Computed values

## CuAu-ordered CuAlSe$_{2}$
HSE06 results
calculated smallest direct gap: 1.922 eV
experimental value: CuAlSe2 (I-42d): band gap = 2.65 eV

## Nb4VMo [P-3m1]
optB86b-vdW results
calculated VBM–CBM gap: 0.00 eV

## CaZnSi [#109]
HSE06 results
lowest optical phonon frequency at Γ (imaginary shown as negative): 109.0 1/cm

## TiSi$_{4}$C$_{5}$ [#44]
DD-r2SCANH results
calculated smallest direct gap: 2.173 eV